Formula	Space group	System	Method	Theoretical band gap [eV]	experiment
AgNO3	#160	-	WC	1.44	-
Ag5PS4Cl2	#38	under uniaxial strain of +3% in the [001] direction	HSE06@PBE	2.62	unstrained Ag5PS4Cl2 (Amm2): band gap 2.71 eV (powder, UV-vis-NIR diffuse reflectance)